Simulation summary

Q: What does mBEEF give for CrB-type vanadium monoboride (-1.5% uniaxial deformation along [010])?
A: The mean atomic volume is 8.8 Å3/atom.
Experimentally, unstrained VB (Cmcm) has a volume of 9.43 Å³/atom (diffraction).